Calculated properties

When LuNi2B2C [I4/mmm] (+2.4% (110) biaxial strain) is calculated with optB88-vdW, the cell volume per atom is 11.0 Å³ per atom.
We ran DFT (PBEsol) on SrTiO3 [P63/mmc] and found that its theoretical E_g (direct) is 1.823 eV. Experiment gives SrTiO3 (perovskite, Pm-3m) a smallest direct gap of 3.75 eV (ellipsometry).